First-principles data

Formula, Space group, Case, measured, Method, Remark, Result
orthorhombic IrPtB, Pnma, (0 0 1)-oriented surface, -, r²SCAN+rVV10, -, work function Φ 5.41 eV
Cd2RuCl6, C2/m, -, -, r2SCAN, -, net magnetic moment μ 0.00 Bohr magnetons per atom
famatinite (Cu3SbS4), -, -, -, RPBE, −0.72 eV on another face, hydrogen adsorption energy calculated with the RPBE functional -0.49 eV
monoclinic Co2GeAs3, Pm, -, -, r2SCAN, -, cell volume per atom 15.2 Å3/atom
hexagonal Ba2Zr7O16, P63/m, -, -, r2SCAN, -, formation energy per atom -3.62 eV atom⁻¹
cubic Cu3In3Al2As2Se6, I-43m, -, -, r²SCAN+rVV10, -, net magnetic moment μ 0.00 Bohr magnetons per atom
cubic Cs2SnI6, Fm-3m, (1 1 0)-oriented surface, -, r²SCAN+rVV10, -, γ_surf 0.17 J m⁻²
La2Pd3Ga2, Cmcm, (112) surface, -, r2SCAN, -, work function Φ 3.38 eV
monoclinic Sr4CuO2(O2)3, Cc, (0 1 0)-oriented surface, -, r²SCAN+U+rVV10, -, γ_surf 0.52 J m⁻²
HoAuO2, P63/mmc, -, -, HSE06, 4f levels left out, "calculated smallest direct band-gap energy Eg,dir 3.60 eV"
monoclinic Hf8W2Mo3Re10Zn, C2/m, -, -, PBEsol, -, net magnetic moment μ 0.00 Bohr magnetons per atom
monoclinic Sr2Cu(AsO4)2, C2/m, -, -, r²SCAN+U, -, cell volume per atom 15.4 Å3/atom
Na11Sb3S16, P1, -, -, r2SCAN, -, incompressibility 17 GPa
perovskite KUO3, -, -, -, r2SCAN, -, shear modulus 72 GPa; Young's modulus 185 GPa
weberite-type Gd3NbO7, Cmcm, -, -, r2SCAN, -, formation energy per atom -3.56 eV atom⁻¹
monoclinic SiS2, C2, -, "SiS2 (Ibam): density 2020 kg/m³ (298 K), cohesive energy 4.21 eV per atom (heats of formation)", r2SCAN, -, ρ 1.58 g cm⁻³; cohesion energy 4.24 eV atom⁻¹
monoclinic CuScS2, C2/m, -, -, r2SCAN, -, formation energy per atom -1.49 eV atom⁻¹
tetragonal CuInHfS4, P4122, -, -, DD-r²SCANH with spin-orbit coupling, -, calculated energy band gap 1.44 eV
monoclinic ZnGa6Ge2S14, C2, -, -, r2SCAN, -, formation energy per atom -0.71 eV atom⁻¹
orthorhombic SiC, Cmc21, -, SiC (R3m): volume 10.35 Å³/atom (diffraction), r2SCAN, -, cell volume per atom 10.4 Å3/atom
Cu2CdGeTe3Se, Cm, -, -, HSE06+D3, -, formation energy per atom -0.25 eV atom⁻¹
Cs2ThCl4F2, C2/m, (110) surface, -, r²SCAN+rVV10, -, ionization potential (IP) 6.98 eV
WC, Fm-3m, -, "WC (P-6m2): density 15.8 g/cm³ (ceramic, sintered), cohesive energy 376 kcal/mol", r2SCAN, -, ρ 15.64 g cm⁻³; cohesion energy 7.48 eV atom⁻¹; DOS(EF) 0.498 per eV per atom
CsScTe2, P63/mmc, -, -, r²SCAN+rVV10, -, shear modulus 20 GPa; Young's modulus 49 GPa
zinc-blende RuC, -, -, -, HSE06, -, formation energy per atom 0.37 eV atom⁻¹
FeTaSb7(BF4)7F36, Pm, -, -, r²SCAN+rVV10, -, shear modulus 10 GPa; Young's modulus 25 GPa
tetragonal RaHfN2, I-42d, -, -, r2SCAN, -, incompressibility 88 GPa
tetragonal Y2MgNi2, P4/mbm, -, -, PBEsol, -, shear modulus 29 GPa; Young's modulus 78 GPa
orthorhombic Ti3CuAu2, Pmma, -, -, PBEsol, -, cell volume per atom 15.4 Å3/atom
monoclinic Be3SeS2, Cc, -, -, HSE06, -, net magnetic moment μ 0.00 Bohr magnetons per atom
Ba2LaCu4, R-3m, -, -, r²SCAN+rVV10, -, incompressibility 28 GPa
triclinic Cu2ZnSnSe3S, P1, -, -, r2SCAN, -, net magnetic moment μ 0.00 Bohr magnetons per atom